W2TiReS8 [P3m1] by PBE+D3(BJ) → largest spin moment on one atom 0.293 μB
hafnium tin oxide HfSnO4 [No. 65], -1.5% biaxial strain in the (001) plane by HSE06@PBE → computed smallest direct gap 4.311 eV
ZrTiGe2 [R-3m], +0.8% uniaxial strain along [0001] by LDA → computed band gap 0.00 eV
hafnium titanium nitride Hf3TiN4 [No. 221], on the lattice of Hf3ZrN4 by PBE → density of states within about 0.2 eV of the Fermi level 0.408 states/eV per atom
W3MoRu2 [Amm2] by PBEsol → longest distance from Ru to its first shell of neighbours 2.839 Å
Cs2Pb2Br3I3 [Cmmm], +1.5% biaxial strain in the (010) plane, other dimensions held by PBEsol → hole mass (harmonic mean over directions) 0.164 m_e, energy relative to the unstrained cell 2.992 meV/atom, mean in-plane stress, positive in tension 0.683 GPa
intermetallic ZrNb2 [No. 227] by WC → volume 19.6 Å³/atom
Cd3SSe2 [No. 119] by SevenNet-0 (machine-learned potential) → elastic constant C44 19.35 GPa, Poisson's ratio (Hill average) 0.366, longitudinal speed of sound in a polycrystal 3.589 km/s, transverse speed of sound in a polycrystal 1.649 km/s, elastic Debye temperature 180.7 K
HfWS4 [P-4m2] by PBE → volume 18.7 Å³/atom
tantalum cobalt nickel silicide Ta4CoNi3Si4 [No. 6] by PBE → volume 13.5 Å³/atom
MgZnGe2O6 [No. 146] by HSE06@PBE → computed band gap 4.87 eV
tin cadmium zinc oxide SnCdZnO3 [No. 156] by SevenNet-l3i5 (machine-learned potential) (remark: without LO-TO splitting) → highest zone-center phonon 509 cm-1
intermetallic Ru5Rh [No. 25], +4.5% uniaxial strain along [100], other dimensions held by PBE → mean distance to the nearest neighbour 2.659 Å, shortest distance from Ru to its first shell of neighbours 2.646 Å, longest distance from Ru to its first shell of neighbours 2.845 Å
stannite-type Cu2ZnSnS4 by vdW-DF-cx → volume 19.9 Å³/atom [expt.: Cu2ZnSnS4 (I-4): volume = 20.02 Å³/atom (293 K, diffraction)]
magnesium zinc selenide MgZnSe2 [No. 156] by SevenNet-l3i5+D3(BJ) (machine-learned potential) → elastic constant C44 11.89 GPa
RuCuAl4 [P4/mmm], +1.5% biaxial strain in the (110) plane, other dimensions held by SCAN → density of states within about 0.2 eV of the Fermi level 0.338 states/eV per atom
4H-ZnS [No. 186], +4.5% shear strain between [11-20] and [1-100] by PBEsol (remark: without LO-TO splitting) → highest zone-center phonon 338 cm-1 [expt.: unstrained ZnS (F-43m): highest zone-centre phonon = 278 cm⁻¹ (at 16 K, by Raman scattering)]
BiSbTe2 [P3m1] by MACE-MPA-0+D3(BJ) (machine-learned potential) (remark: without LO-TO splitting) → highest zone-center phonon 168 cm-1
CdZnSeTe [No. 160] by LDA (VWN) → computed band gap 0.00 eV
Sb2Te3, two-dimensional (2D) nanosheet, +1.5% biaxial strain in its plane by HSE03 → electron affinity 4.41 eV
nitratine (NaNO3) [No. 167], -2.4% biaxial strain in the (0001) plane by PBEsol → energy relative to the unstrained cell 3.395 meV/atom, mean in-plane stress, positive in tension -1.609 GPa
copper chromium gallium oxide Cu2Cr3GaO8 [No. 166] by r²SCAN → magnetic moment 0.50 μB/atom
intermetallic KCo2Ga9 [No. 191] by MACE-MPA-0 (machine-learned potential) → lowest optical phonon at the zone centre (negative if imaginary) 26.66 cm⁻¹
β-CoGa, -2.4% uniaxial strain along [110] by PBE → density of states within about 0.2 eV of the Fermi level 0.579 states/eV per atom, mean Fermi velocity 2.962 10⁵ m/s, energy relative to the unstrained cell 2.581 meV/atom, uniaxial stress, positive in tension -2.962 GPa
niobium chromium nitride NbCrN2 [No. 156] by r²SCAN → magnetic moment 0.37 μB/atom
aluminum indium arsenide AlIn3As4 [No. 8] by r²SCAN → mean distance from the As site to its 4 nearest neighbours 2.598 Å
cadmium tin oxide CdSnO2 [No. 129] by rev-vdW-DF2 → volume 20.1 Å³/atom
GeTiCSn [No. 25], +1% biaxial strain in the (001) plane by PET-OMAD-S (machine-learned potential) → energy relative to the unstrained cell 0.633 meV/atom, mean in-plane stress, positive in tension 0.507 GPa
lutetium indium gallium oxide LuInGa2O6 [No. 146], +1.6% biaxial strain in the (0001) plane, other dimensions held by PBEsol → energy relative to the unstrained cell 7.782 meV/atom, mean in-plane stress, positive in tension 7.074 GPa
Co2CrSi [Fm-3m] by RPBE → magnetic moment 1.00 μB/atom
SnSiO4 [No. 216] by PBEsol (remark: doubtful) → hole mass (harmonic mean over directions) 2.526 m_e
PbSi5C2Ge4 [No. 8] by r²SCAN → formation energy 0.29 eV/atom